HISS+SOC run on Au1 O2 Rh1 (P6₃/mmc), (10-10) surface plane, 5.3 Å film finished: ionization energy = 5.39 eV
HSE06 run on ordered In₀.₈Ga₀.₂N (Imm2), (100) surface plane, 3.4 Å film finished: ionization energy = 5.84 eV
LDA run on Bi2 Ge2 S5 (P-3m1), free-standing 2D crystal, 1 layer finished: ionization energy = 6.00 eV
r²SCAN run on ordered Cd₀.₂₅Hg₀.₇₅Te (R3m), (11-20) surface plane, 9.2 Å film (remark: doubtful: the cells may differ in a second way, such as a distortion that only some of them made, so their differences needn't come from the stated change) finished: ionization energy = 5.23 eV
r²SCAN run on Cr1 I1 Se1 (Pmmn), free-standing 2D crystal, 3 layers finished: ionization energy = 5.72 eV
mTASK run on Al1 Ga1 S3, free-standing 2D crystal finished: ionization energy = 7.14 eV
LDA run on YI₃ (yttrium iodide), free-standing 2D crystal finished: ionization energy = 6.80 eV
HSEsol run on EuI2 (Pbca), (010) surface, 14.8 Å film finished: ionization energy = 6.24 eV
HSE06 run on Mo1 S6 Te4 W4, free-standing 2D crystal (remark: doubtful) finished: ionization energy = 5.20 eV
r²SCAN run on post-perovskite calcium stannate, (110) surface plane, 12.0 Å film finished: ionization energy = 5.83 eV; vs measured: CaSnO3 (Pnma): ionisation energy = 8.207 eV (film, 17 nm, in situ UPS)
LDA run on In1 La2 O6 Sc1 (P2₁/c), (010) surface plane, 8.5 Å film finished: ionization energy = 5.97 eV
HSE12 run on C3 Ge1 Si4 (Pmc2₁), (010) surface plane, 11.3 Å film finished: ionization energy = 5.68 eV
HSE06 run on Cs1 F3 Na2 (Immm), (010) surface plane, 6.9 Å film finished: ionization energy = 7.24 eV
HSE12s run on B2 O9 S2, neutral boron vacancy (V(B)) in a sheet, 52-atom cell (remark: doubtful) finished: ionization energy = 9.66 eV
optPBE-vdW run on ordered Ba₀.₅Ca₁.₅Ge (Pmc2₁), (110) surface plane, 8.6 Å film finished: ionization energy = 2.65 eV
HSE06 run on Ge5Si (P21/m), (010) surface, 6.0 Å film, hydrogen-capped finished: ionization energy = 4.94 eV
r²SCAN+D3(BJ) run on Br1 F2 Rb1 (R-3m), (11-20) surface plane, 6.8 Å film finished: ionization energy = 6.15 eV
SCAN+rVV10 run on Pt1 S4 Se2 Sn2, neutral selenium vacancy (V(Se)) (next to 1 Pt and 2 Sn) in a sheet, 27-atom cell (remark: doubtful) finished: ionization energy = 5.92 eV
HSEsol run on As2 Cs2 In2 O1 (C2/m), (010) surface plane, 8.7 Å film finished: ionization energy = 4.15 eV
rev-vdW-DF2 run on ordered In₀.₂Al₀.₈Sb (I-4m2), (100) surface plane, 6.6 Å film finished: ionization energy = 4.94 eV
HSE06 run on GeO (germanium monoxide) (Pca2₁), free-standing 2D crystal, 1 layer finished: ionization energy = 6.51 eV
LAK run on H1 Mg1 N1 (Ama2), (110) surface plane, 8.8 Å film finished: ionization energy = 4.88 eV
rVV10 run on monoclinic aluminum niobate, (110) surface plane, 10.7 Å film finished: ionization energy = 7.14 eV
PBEsol run on Ca1 O3 (Aea2), (100) surface plane, 11.3 Å film finished: ionization energy = 4.61 eV
r²SCAN run on NaAlSe2 (C2/c), (010) surface, 13.2 Å film finished: ionization energy = 6.21 eV
PBEsol run on ordered In₀.₈Al₀.₂P (I-4m2), (100) surface plane, 4.1 Å film finished: ionization energy = 5.43 eV
r²SCAN run on Cd1 Hg1 Mg2 Te4 (P3m1), (11-20) surface plane, 4.6 Å film finished: ionization energy = 5.80 eV
HISS run on Ca2 Sn1 Te3 (P-3m1), (11-20) surface plane, 13.4 Å film finished: ionization energy = 4.72 eV
LDA run on RbCaCl₃ (rubidium calcium chloride) (P4/mbm), (100) surface plane, 11.0 Å film finished: ionization energy = 7.25 eV
HSE06 run on Ag2O3 (Fdd2), (110) surface, 12.1 Å film finished: ionization energy = 7.04 eV
PBEsol run on ordered HgSe₀.₅Te₀.₅ (Pmn2₁), (010) surface plane, 9.0 Å film finished: ionization energy = 5.03 eV
PBEsol run on Mg1 Pb1 Se3 Sn1 (P3m1), (11-20) surface plane, 10.3 Å film finished: ionization energy = 4.44 eV